{"formula": "Ti6In2O", "sg": "No. 164", "case": "started as P-3m1", "xc": "PBEsol", "volume [Å³/atom]": 16}
{"formula": "S (sulphur)", "sg": "No. 15", "xc": "rev-vdW-DF2", "volume [Å³/atom]": 24, "experiment": "volume 25.31 Å³/atom (163 K, diffraction)"}
{"formula": "Cs2MnF6 (caesium hexafluoromanganate(IV))", "sg": "No. 164", "case": "+2% biaxial strain in the (0001) plane, other dimensions held", "xc": "PBEsol", "largest spin moment on one atom [μB]": 2.701, "magnetocrystalline anisotropy (positive for an easy axis) [meV/atom]": 0.009, "magnetocrystalline anisotropy per volume (positive for an easy axis) [MJ/m³]": 0.076, "orbital moment of the most magnetic element [μB]": -0.025, "energy relative to the unstrained cell [meV/atom]": 1.567, "mean in-plane stress, positive in tension [GPa]": 1.215}
{"formula": "CoAu3Al4", "sg": "No. 164", "xc": "PBEsol", "volume [Å³/atom]": 17}
{"formula": "TlNbOBr4", "sg": "C2", "case": "+1.6% biaxial strain in the (010) plane", "xc": "rev-vdW-DF2", "remark": "doubtful: the k-points may have missed a band edge, or a crossing of bands", "electron effective mass [m_e]": 0.83}
{"formula": "Cd4Se3Te", "sg": "No. 8", "xc": "Stillinger-Weber (force field)", "volume [Å³/atom]": 29}
{"formula": "Ca2CuAgCoO2S2", "sg": "No. 119", "xc": "PBEsol", "magnetic moment [μB/atom]": 0.2}
{"formula": "NiPtCuAl3", "sg": "No. 25", "case": "at 5 GPa", "xc": "r2SCAN", "volume [Å³/atom]": 15}